Simulation summary

r2SCAN predicts that rhombohedral In$_{2}$Ga$_{3}$Sb$_{5}$ (R3m) (remark: without LO-TO splitting) has a maximum zone-center phonon frequency (no LO-TO splitting) of 217 cm^-1.
PET-MAD-S 1.6 (machine-learned potential) gives CsLiCdS2 (P3m1) a bulk modulus K of 35 GPa.
r2SCAN gives rhombohedral ZnSnBr$_{6}$ (R-3) (remark: without LO-TO splitting) a maximum zone-center phonon frequency (no LO-TO splitting) of 195 cm^-1.
PBEsol gives MgCd3OTe3 (Pm) a mean atomic volume of 28 Å³ per atom.
r2SCAN gives BaZn2N2 (P-3m1) a minimum optical phonon frequency ω$_{min}$ at the Γ point (imaginary modes negative) of 91.70 cm^-1.
HSE06 gives orthorhombic NbPtAl$_{2}$ (Cmmm) a theoretical bandgap energy of 0.0 eV.
HSE12s gives ZrPt2Zn (P4/mmm) a theoretical bandgap energy of 0.0 eV.
HSE06 predicts that CuHgAl4 (P4/mmm) (remark: doubtful: the cell and its end members may not have kept one structure) has a ΔH$_{mix}$ relative to HgAl$_{2}$ (Fm-3m) and CuAl$_{2}$ (Fm-3m) of -2.86 meV/atom.
HSE06 predicts that hexagonal CaCu$_{2}$Zn$_{3}$ (P6/mmm) (remark: doubtful: it includes the strain energy of another functional's geometry) has a ΔE$_{f}$ of -0.2 eV/atom.
PBEsol predicts that SiC (P3m1) (-1.5% uniaxial strain along [11-20]) has an E$_{strain}$ of 3.469 meV/atom and a uniaxial stress σ (positive in tension) of -7.240 GPa.
HISS predicts that hexagonal CuYGe (P6$_{3}$mc) has a N(E) within ~0.2 eV of E$_{F}$ of 0.154 states/eV per atom, a Hill shear modulus of 50.98 GPa, a Hill-averaged Young's modulus of 126.0 GPa, an elastic modulus C$_{11}$ of 212.3 GPa, an elastic modulus C$_{12}$ of 53.92 GPa and an elastic modulus C$_{13}$ of 68.31 GPa.
r2SCAN gives wurtzite-stannite MgCu$_{2}$SiS$_{4}$ (+1% biaxial strain in the (001) plane) an a of 7.618 Å, a unit-cell edge length b of 6.470 Å, a length of lattice vector c of 6.128 Å, a calculated density of 3.384 g/cc, a mean distance to the closest neighbouring atom of 2.221 Å and a distance from copper to the closest atom in its first coordination shell of 2.293 Å. As measured, MgCu2SiS4 (Pmn21) has a = 7.563, b = 6.448, c = 6.179 Å (single crystal, single-crystal X-ray diffraction, on the paper's own axes). As measured, unstrained MgCu2SiS4 (orthorhombic, Pmn21) has a density of 3.392 g/cm³ (from X-ray cell).
LDA (VWN) gives tetragonal ZrZnAl$_{2}$ (P4/mmm) (at 1.5 GPa) a theoretical bandgap energy of 0.0 eV.
PET-OMat-S (machine-learned potential) gives orthorhombic Cu$_{2}$SnTe$_{3}$ (Imm2) (at 4.5 GPa) a mean atomic volume of 27 Å³ per atom.
vdW-DF-C09 gives KYPo₂ (P6₃/mmc) a minimum optical phonon frequency ω$_{min}$ at the Γ point (imaginary modes negative) of 26.99 cm^-1.
rigid-ion Morse (force field) predicts that orthorhombic BaSr$_{2}$CaO$_{4}$ (Cmmm) has a mean atomic volume of 17 Å³ per atom.
r2SCAN gives trigonal Sn$_{3}$Pb$_{2}$Si$_{3}$ (P3m1) (on the lattice of Sn3Ge2Si3) (remark: without LO-TO splitting) a maximum zone-center phonon frequency (no LO-TO splitting) of 396 cm^-1.
HSEsol gives orthorhombic W$_{2}$MnCr$_{3}$ (Amm2) a mean atomic volume of 12 Å³ per atom.
PBEsol gives Ga2Si2O7 (C2/m) (remark: doubtful: two programs disagree under PBEsol) a static k value of 17.
r2SCAN gives Cd4HgS4Se (R3m) a minimum optical phonon frequency ω$_{min}$ at the Γ point (imaginary modes negative) of 21.01 cm^-1.
HSE03 predicts that SnSi7 (I-42m) (-1% biaxial strain in the (001) plane) has a theoretical bandgap energy of 0.8 eV.
r2SCAN gives SrAg2Se2 (I4/mmm) a hole effective mass (harmonic mean over directions) of 0.816 m₀ and a median energy of optical transitions of 4.432 eV.
M06 gives tetragonal Ca$_{5}$Se$_{4}$Te (I4/m) (-2% biaxial strain in the (001) plane) a theoretical min. direct gap of 4.142 eV.
PET-OMat-S (machine-learned potential) predicts that rhombohedral LaPdCuZn (R3m) has a bulk modulus K of 71 GPa.
PBEsol predicts that orthorhombic Hf$_{2}$CrN$_{3}$ (Immm) (-0.75% biaxial strain in the (001) plane) has a mean atomic volume of 10 Å³ per atom.
PBEsol predicts that trigonal CsKNaSb (P-3m1) (-4.5% uniaxial strain along [11-20]) has a mean atomic volume of 39 Å³ per atom.
HSE06 predicts that rhombohedral Mg$_{2}$In$_{3}$GaO$_{8}$ (R-3m) (-2.4% biaxial strain in the (11-20) plane) has a theoretical min. direct gap of 3.760 eV.
HSE06 gives hexagonal TiBiS$_{2}$ (P-6m2) (on the lattice of TiBiSe2) a theoretical bandgap energy of 0.0 eV.
r2SCAN gives rhombohedral ScAl$_{2}$CNO (R-3m) (-3% uniaxial strain along [11-20]) an E$_{strain}$ of 11.19 meV/atom and a uniaxial stress σ (positive in tension) of -10.43 GPa.
AM05 predicts that ScRhZnCd3 (R3m) has a mean atomic volume of 18 Å³ per atom.
SevenNet-l3i5+D3(BJ) (machine-learned potential) predicts that Hf2PtSe3STe2 (Cm) (+1% biaxial strain in the (001) plane) has an E$_{strain}$ of 1.300 meV/atom and an average in-plane stress (σ$_{xx}$ + σ$_{yy}$)/2 (tensile > 0) of 0.843 GPa.
r2SCAN predicts that tetragonal Pd$_{2}$CuSn (I4/mmm) (-4.5% biaxial strain in the (010) plane) has a minimum optical phonon frequency ω$_{min}$ at the Γ point (imaginary modes negative) of 100.4 cm^-1.